First-principles data

monoclinic Sc3Ga2AlN6 (Cm), at a pressure of 4 GPa by DFT (PBE) -> atomic volume 12.3 Å³/atom
tetragonal HfZrTi2S8 (P422) by DFT (PBEsol) -> atomic volume 18.9 Å³/atom
rhombohedral Fe3AlO6 (R3), uniaxial strain ∥ [0001]: +0.8% by rigid-ion Morse (force field) -> atomic volume 9.2 Å³/atom
tetragonal Ta2O5 (tantalum pentoxide) (I4/mmm) by SevenNet-l3i5 (machine-learned potential) -> atomic volume 19.3 Å³/atom; vs experimental value: Ta2O5 (Pmmm): volume 12.73 Å³/atom (diffraction)
tetragonal ordered W0.5Mo0.5O3 (P4/nmm), (001) plane strained biaxially by -0.5% by DFT (PBE) -> atomic volume 14.4 Å³/atom
hexagonal Ag2O (P-3m1) by DFT (PBE) -> atomic volume 14.7 Å³/atom; vs experimental value: Ag2O (Pn-3m): volume 17.50 Å³/atom (diffraction)
ZrNb2V3N6 (P3m1) by RPBE -> atomic volume 10.2 Å³/atom
orthorhombic CdZn2O3 (Imm2), (001) plane strained biaxially by +0.75% by DFT (PBEsol) -> atomic volume 13.1 Å³/atom
trigonal ordered InP0.5As0.5 (P3m1) by PET-OMat-S (machine-learned potential) -> atomic volume 28.0 Å³/atom
Ba3Mn4Hg6In (Immm) by DFT (PBE) -> atomic volume 27.1 Å³/atom
monoclinic AgSbO2 (C2/m) by AM05 -> atomic volume 17.3 Å³/atom
Mg3ZnO4 (Pmmm), -3% uniaxial strain along [100] by rigid-ion Morse (force field) -> atomic volume 9.3 Å³/atom
tetragonal Fe2PtPd (P4/mmm), ↑↓↑↓ spin stacking of (100) planes by DFT (PBEsol) -> atomic volume 13.3 Å³/atom
tetragonal In3As2Sb (I-4m2) by SevenNet-0 (machine-learned potential) -> atomic volume 31.8 Å³/atom
trigonal ordered Mg0.375Zn0.625O (P3m1) by DFT (PBEsol) -> atomic volume 11.9 Å³/atom
tetragonal Cu2ZnSnS4 (CZTS) (I-42m) by r2SCAN meta-GGA -> atomic volume 19.8 Å³/atom; vs experimental value: Cu2ZnSnS4 (I-4): volume 20.02 Å³/atom (293 K, diffraction)
orthorhombic ordered Hf0.25Zr0.75N (Cmmm) by vdW-DF-C09 -> atomic volume 11.8 Å³/atom
monoclinic Cu2Ag5In3 (Pm), (001) plane strained biaxially by +3% by DFT (PBE) -> atomic volume 19.7 Å³/atom
monoclinic ordered Ga1.5Al0.5O3 (Cm), uniaxial strain ∥ [010]: -2.4% by DFT (PBE) -> atomic volume 10.6 Å³/atom
trigonal Na2CoNiO4 (P-3m1), (0001) plane strained biaxially by -0.8% by CHGNet 0.3.0 (machine-learned potential) -> atomic volume 10.4 Å³/atom
tetragonal GaS (gallium(II) sulfide) (I4/mcm), at a pressure of 2 GPa by MACE-MPA-0 (machine-learned potential) -> atomic volume 20.5 Å³/atom; vs experimental value: GaS (P63/mmc) at ambient pressure: volume 21.57 Å³/atom (diffraction)
orthorhombic YScGaN3 (Imm2) by DFT (PBE) -> atomic volume 12.2 Å³/atom
tetragonal Sb5AlAs6 (P-4m2), at a pressure of 6 GPa by DFT (PBEsol) -> atomic volume 25.6 Å³/atom
InGa2As3 (P3m1) by PET-MAD-S 1.6+D3(BJ) (machine-learned potential) -> atomic volume 24.3 Å³/atom